Benchmark for MgCl2·4H2O (Pbcn)

Volume
- calculated, r²SCAN+rVV10: 10.49 Å³/atom
- experiment: 11.25 Å³/atom (200 K, diffraction)

Formation energy
- calculated, r²SCAN+rVV10: -1.354 eV/atom
- experiment: -1898.1 kJ/mol for MgCl2(H2O)4, or -1.3115 eV/atom (formation enthalpy, 298 K)
- experiment: -1899 kJ/mol for MgH8(ClO2)2, or -1.312 eV/atom (formation enthalpy, 298.15 K, solution calorimetry)
- experiment: -1893 kJ/mol for MgCl2(H2O)4, or -1.308 eV/atom (formation enthalpy, single crystal)